DFT results

| Crystal | Space group | Case | Method | Remark | Result | experimental value |
|---|---|---|---|---|---|---|
| Ru₂Cl₃Br₃ | Pm, #6 | - | r2SCAN+D3(BJ)-ATM | doubtful: it includes the strain energy of another functional's geometry | E_f -0.71 eV/atom | - |
| GaAl₄P₃As₂ | Imm2, #44 | - | GGA-PBE | - | first-shell P bond distance (max.) 2.403 Å | - |
| GeSi₃ | Cm, #8 | under uniaxial strain of +0.75% in the [100] direction | MACE-MPA-0 (machine-learned potential) | - | strain energy 0.447 meV atom⁻¹; uniaxial tensile stress (negative in compression) 0.907 GPa | - |
| CoPtPdNi | Pm, #6 | -1% equibiaxial strain in (001) | GGA-PBEsol | - | N(E) within ~0.2 eV of E_F 1.236 states/eV per atom; spin polarisation near the Fermi level -63.11 %; highest spin magnetic moment among all atomic sites 1.881 μB; strain energy 2.444 meV atom⁻¹; average in-plane stress (σ_xx + σ_yy)/2 (tensile > 0) -3.118 GPa | - |
| SnGeO₂ | Cmc2₁, #36 | - | rev-vdW-DF2 | - | lattice parameter along the a axis 4.700 Å; b-axis lattice constant 4.900 Å; c-axis length 11.47 Å; ρ 5.616 g/cc; average nearest-neighbor distance 1.985 Å | - |
| Ta2Ag | Cmmm | - | vdW-DF | - | N(E) within ~0.2 eV of E_F 0.891 states/eV per atom | - |
| TaVO₅ | P2/m, #10 | - | GGA-PBEsol | - | V-site bond length averaged over the 6 nearest neighbours 1.879 Å | - |
| MoReS4 | P-6m2 | - | rev-vdW-DF2 | - | volume per atom 17.9 A^3/atom | - |
| W₄FeNiB₄ | C2/m, #12 | - | r²SCAN | - | N(E) within ~0.2 eV of E_F 0.367 states/eV per atom | - |
| Ga2PSb | R-3m | on the lattice of In2PSb | WC+SOC | doubtful | DOS at the Fermi level 0.553 states/eV per atom; mean Fermi speed 9.279 10⁵ m/s | - |
| HfSSe | - | two-dimensional structure, under an in-plane biaxial strain of +2.4% | GGA-PBEsol | - | strain energy 11.93 meV atom⁻¹; average in-plane stress σ_2D (+ tensile, − compressive) 1.997 N/m | - |
| Sr | Im-3m | -0.8% biaxial strain in the (001) plane | GGA-PBEsol | - | volume per atom 51.0 A^3/atom | unstrained Sr (Fm-3m): volume = 56.32 Å³/atom (diffraction) |
| Al₂SeS | - | two-dimensional structure | revPBE | doubtful | conduction-band effective mass 0.52 m0 | - |
| Pb₂TiRuO₆ | Pmm2, #25 | -0.8% equibiaxial strain in (001) | MACE-MPA-0 (machine-learned potential) | - | strain energy 0.987 meV atom⁻¹; average in-plane stress (σ_xx + σ_yy)/2 (tensile > 0) -1.576 GPa | - |
| CsNaNiF₆ | F4̄3m, #216 | - | GGA-PBEsol | - | volume per atom 16.7 A^3/atom | - |
| SrCaTi₂O₆ | Cmmm, #65 | +2% equibiaxial strain in (001) | RPBE+U | - | calculated minimum direct energy gap 2.435 eV | - |
| W₂SSe₃ | P3̄m1, #164 | - | PBE+D3(BJ) | - | relative energy vs. P3m1 ordering 1.133 meV atom⁻¹ | - |
| Ni₃Zn₂Al | P4/mmm, #123 | - | r²SCAN | - | N(E) within ~0.2 eV of E_F 0.454 states/eV per atom | - |
| CaMgF₂I₂ | R3̄m, #166 | - | GGA-PBE | - | ρ 2.912 g/cc; average nearest-neighbor distance 2.360 Å; lattice parameter along the a axis 5.829 Å; c-axis length 20.70 Å; Mg-site bond length averaged over the 2 nearest neighbours 2.589 Å | - |
| NaLi₅P₂ | P3m1, #156 | - | PET-OMat-S+D3(BJ) (machine-learned potential) | - | B_0 42 GPa | - |
| cubic PbVO₃ | Pm3̄m, #221 | (001)-layered antiferromagnetic order | GGA-PBE | doubtful | ΔE with respect to the FM-initialized state -0.47 meV per V atom | - |
| chromium niobate | Cmmm, #65 | moments aligned ferromagnetically | PBEsol+U | - | highest spin magnetic moment among all atomic sites 2.948 μB | - |
| TaMoSe₂Te₂ | P6̄m2, #187 | [11̄00] axis strained by +2.4%, remaining dimensions unchanged | optB88-vdW | - | N(E) within ~0.2 eV of E_F 0.584 states/eV per atom; strain energy 5.681 meV atom⁻¹; uniaxial tensile stress (negative in compression) 2.949 GPa | - |
| ZrSnSSe3 | P3m1 | -1% biaxial strain in the (0001) plane | PBE+D3(BJ) | - | volume per atom 24.1 A^3/atom | - |